{"formula": "Ag6Cu", "sg": "R-3, no. 148", "case": "neutral Ne(i), Cu-rich limit, 28-atom supercell", "xc": "r2SCAN", "formation energy [eV]": 3.84}
{"formula": "Ag2In3", "sg": "C2/m, no. 12", "case": "(100) facet, 9.0 Å thin film", "xc": "PBEsol", "remark": "doubtful: the k-mesh, or the interpolation on it, may be too coarse", "work function [eV]": 4.22}
{"formula": "B2 RuAl", "sg": "Pm-3m, no. 221", "case": "Be(Ru), site fraction 1/16", "xc": "MS-PBEl", "density of states within about 0.4 eV of the Fermi level [states/eV per atom]": 0.644}
{"formula": "perovskite SrHfS3", "sg": "Pnma, no. 62", "case": "(100) facet, 10.6 Å thin film", "xc": "r2SCAN", "electron affinity [eV]": 4.33}
{"formula": "In4AlAs4Bi", "sg": "Cm, no. 8", "xc": "r2SCAN", "lattice constant a [Å]": 7.517, "lattice constant b [Å]": 4.379, "lattice constant c [Å]": 17.94, "density [g/cm³]": 5.648, "mean distance to the nearest neighbour [Å]": 2.613, "mean distance from Bi to its 4 nearest neighbours [Å]": 2.764}
{"formula": "Pd13B2", "sg": "P-1, no. 2", "case": "Pt(Pd) (site 6 of 7), site fraction 1/26", "xc": "r2SCAN+SOC", "density of states within about 0.4 eV of the Fermi level [states/eV per atom]": 0.922}
{"formula": "RuO2", "sg": "Pa-3, no. 205", "case": "As(O), site fraction 1/16", "xc": "PBEsol", "density of states within about 0.4 eV of the Fermi level [states/eV per atom]": 0.591}
{"formula": "KMnF4", "sg": "P2_1/c, no. 14", "xc": "HSE06", "lattice constant a [Å]": 5.852, "lattice constant b [Å]": 7.749, "lattice constant c [Å]": 7.786, "density [g/cm³]": 3.199, "mean distance to the nearest neighbour [Å]": 1.980, "β of the conventional cell [°]": 90.84, "expt.": "a = 5.789 Å (291 K, neutron powder diffraction, on the paper's own axes)"}
{"formula": "FeCo4", "sg": "R-3m, no. 166", "case": "(0001) facet, 8.0 Å thin film", "xc": "BEEF-vdW", "work function [eV]": 4.54}
{"formula": "kesterite-type Cu2ZnGeTe4", "case": "Ga(Cu) (site 1 of 2), site fraction 1/10", "xc": "PBEsol", "substitution energy [eV]": 0.40}
{"formula": "Ta4WSe10", "sg": "Cm, no. 8", "xc": "r2SCAN+D3(BJ)", "mean spacing of the layers [Å]": 6.443}
{"formula": "Sc3MnAl3Si2", "sg": "P-62m, no. 189", "case": "(10-10) facet, 22.8 Å thin film", "xc": "PBEsol", "remark": "not the ground state", "work function [eV]": 3.42}